Computed values

With r2SCAN, we obtain for CsAgTiF6 (space group P312) a volume per atom of 21 Å³/atom. With r2SCAN+rVV10, we obtain for C16H14N4O5 (space group P-1, no. 2) a volume per atom of 9 Å³/atom. Calculations on EuLu2S3 (space group P-3m1, no. 164) with r2SCAN yield a volume per atom of 21 Å³/atom. Experimentally, RbCa2Ta3O10 (P4/mmm) has a volume of 13.99 Å³/atom (diffraction). Calculations on Dion–Jacobson RbCa2Ta3O10 with r2SCAN yield a volume per atom of 14 Å³/atom.